Benchmark for A-site-ordered perovskite TmCu3Fe4O12 (Im-3)

Volume
- calculated, r²SCAN+U: 9.92 Å³/atom
- calculated, DFT (r2SCAN): 9.58 Å³/atom
- measured: 9.69 Å³/atom (100 K, diffraction)
- measured: 9.76 Å³/atom (300 K, diffraction)